Within r²SCAN, RhSr3N3 (P63/m, No. 176) is found to have a lattice constant a of 7.653 Å and a lattice constant c of 5.313 Å.
Within r2SCAN+rVV10, the (100) surface of KNaLaNbO5 (P4/nmm) (11.5 Å film) is found to have a surface energy of 1.08 J/m2.
Mo substituting for Zn in Ti2ZnN (P63/mmc) (1 in 8) was studied in GGA-PBEsol, where its substitution energy equals 1.05 eV.
Within GFN1-xTB (tight binding), Ti4C3As (C2/m, No. 12) is found to have a volume of 10.8 Å³/atom.
holmium orthovanadate (HoVO4) (I41/amd, No. 141) was studied in r²SCAN, where its volume equals 13.2 Å³/atom. As measured, HoVO4 (I41/amd) has a volume of 12.98 Å³/atom (diffraction).
Neutral Au on the Hf site in AuHf3N (Pm-3m, No. 221) (40-atom cell, from the pure elements) was studied in GGA-PBEsol, where its formation energy equals 2.56 eV.
Within r²SCAN, tin dioxide (SnO2) (Pnma, No. 62) is found to have a formation energy of -1.73 eV/atom. Experimentally, SnO2 (tetragonal, P42/mnm) has a formation enthalpy of -580.7 kJ/mol (298 K).
Within HSE03, the (100) surface plane of AlGa2Hf2 (Fdd2, No. 43) (4.7 Å film) is found to have a calculated band gap of 0.00 eV.
Within HSE, a substitutional Sn impurity at the Al site (site 1 of 3) in Al3GaN2As2 (Pm, No. 6) (1 in 12) (remark: doubtful: it includes the strain energy of another functional's geometry) is found to have a substitution energy of 2.44 eV.
Within HSE, the (110) surface of beta-PbO2 (P42/mnm) (14.1 Å film) is found to have an ionization energy of 8.45 eV.
The (100) surface plane of Zr2Te (C2/m, No. 12) (22.8 Å film) was studied in r²SCAN, where its work function equals 4.01 eV.
A (001) film of cerium sesquisulfide (Ce2S3) (about 8 Å thick, with Te for the outermost S) was studied in r²SCAN, where its ionization energy equals 4.25 eV.
Within EAM (force field), Ni2Co3Fe (P-1, No. 2) is found to have a shear modulus (Hill average) of 63.53 GPa, a Young's modulus (Hill average) of 169.3 GPa, a highest zone-centre vibration of the computed cell of 312.1 cm⁻¹, a Poisson's ratio (Hill average) of 0.332, a longitudinal speed of sound in a polycrystal of 5.389 km/s and a transverse speed of sound in a polycrystal of 2.700 km/s.
Within r²SCAN, a substitutional Au impurity at the Ni site in Ni2CaBaSi2 (P4mm, No. 99) (1 in 8) is found to have a lattice constant a of 4.033 Å, a lattice constant c of 8.656 Å, a mean distance from the doped site to its 4 nearest neighbours of 2.491 Å and a change in volume per atom of 0.865 %.
Within GGA-PBEsol, a neutral vacant W site (site 3 of 3) in Mo2W3NbC3 (P3m1, No. 156) (36-atom cell) is found to have a density of states within about 0.4 eV of the Fermi level of 0.431 states/eV per atom.
Within DFT-LDA, a neutral C vacancy in Hf8C2N3 (C2/m) (26-atom cell, from the pure elements) (remark: doubtful: it includes the strain energy of another functional's geometry) is found to have a formation energy of 2.09 eV.
A neutral vacant Zn site in Ga2Zn2CaBa (P-3m1, No. 164) (24-atom cell) was studied in LDA+SOC, where its density of states within about 0.4 eV of the Fermi level equals 0.560 states/eV per atom.
The (100) surface plane of IrV9 (C2/m, No. 12) (6.0 Å film) was studied in GGA-PBEsol (remark: doubtful), where its net magnetic moment equals 0.18 μB/atom.
Within r²SCAN, the (010) surface plane of potassium dititanate (K2Ti2O5) (C2/m, No. 12) (3.8 Å film) is found to have an electron affinity of 0.93 eV.
A substitutional Ce impurity at the La site (16-fold site) in Pt2Ir7La3 (C2/m, No. 12) (1 in 9) was studied in GGA-PBEsol, where its substitution energy equals -0.36 eV.
Within r²SCAN, a substitutional Pt impurity at the Pd site in PdSrSi (P213, No. 198) (1 in 16) is found to have a substitution energy of -0.85 eV.
The (101) surface of Rh4Pt5Zn (P4/mmm) (8.1 Å film) was studied in r²SCAN, where its work function equals 4.90 eV.
Within HSE, KRbC2 (Pnma, No. 62) is found to have a volume of 25.6 Å³/atom.
Pd13Te3 (Fd-3m, No. 227) was studied in r²SCAN, where its lattice constant a equals 12.79 Å. In the lab, it shows a = 12.668 Å (diffraction).